La3CoSn (space group No. 221)
functional: mBEEF
volume: 28.8 Å³/atom

ScGa3 (space group No. 225)
functional: LDA
volume: 17.3 Å³/atom
observed: ScGa3 (Pm-3m): volume 17.17 Å³/atom (diffraction)

Hg2ZnSe3 (space group No. 156), at 4 gigapascals
functional: CHGNet 0.3.0 (machine-learned potential)
remark: doubtful: it relaxed to a cell whose proportions differ from the given one's by over 8%
volume: 25.8 Å³/atom

Ti3Cu2NiGaAl2 (space group No. 38)
functional: HSE12s
volume: 14.2 Å³/atom

HfZr2S2Se4 (space group No. 156), at 6 gigapascals
functional: r2SCAN+D3(BJ)
volume: 21.7 Å³/atom

WPdSi2 (space group No. 123)
functional: SG4
volume: 13.8 Å³/atom

ZnGaSbS (space group Cm)
functional: GGA-PBEsol
volume: 24.0 Å³/atom

ZnPb2I6 (space group No. 12)
functional: r2SCAN+rVV10
volume: 39.6 Å³/atom

Be2Hg2Zn3Te7 (space group No. 160)
functional: HSE
volume: 28.8 Å³/atom

ScSb2Se2S2Br (space group No. 12), uniaxial strain ∥ [010]: -1%
functional: rVV10
volume: 25.8 Å³/atom

tetragonal β-bismuth sesquioxide
functional: GGA-PBEsol
volume: 16.9 Å³/atom
observed: volume 16.91 Å³/atom (diffraction)

BaSr3O4 (space group Pm-3m), -2% biaxial strain in the (001) plane
functional: LDA+SOC
volume: 16.8 Å³/atom

Hf3Se2 (space group No. 139)
functional: rVV10
volume: 22.0 Å³/atom

SrMgZn2F8 (space group No. 65), under biaxial strain of +1.6% in the (001) plane
functional: r²SCAN
volume: 13.3 Å³/atom

HfSiGe2O8 (space group P2/m)
functional: r²SCAN
volume: 9.7 Å³/atom

Ag2HgSiO4 (space group No. 121)
functional: HSE
volume: 14.6 Å³/atom

Mo2SSe2Te (space group No. 6), under biaxial strain of -1% in the (001) plane
functional: r2SCAN+D3(BJ)
volume: 20.8 Å³/atom

Li2CdPbBr6 (space group R3)
functional: GGA-PBEsol
volume: 27.0 Å³/atom

Zn3S2Se (space group R3m)
functional: r²SCAN
volume: 20.6 Å³/atom

La2NiAg (space group P4/mmm)
functional: rSCAN
volume: 24.7 Å³/atom

2H-YCuO2 (space group P63/mmc), +0.8% biaxial strain in the (10-10) plane
functional: r²SCAN
volume: 15.5 Å³/atom

rock salt cadmium monoxide
functional: GGA-PBEsol
volume: 13.0 Å³/atom
observed: volume 12.94 Å³/atom (diffraction)

rhombohedral diantimony tritelluride
functional: r2SCAN+D3(BJ)
volume: 32.7 Å³/atom
observed: volume 31.24 Å³/atom (diffraction)

ZnSiSe3 (space group No. 148)
functional: rev-vdW-DF2
volume: 21.8 Å³/atom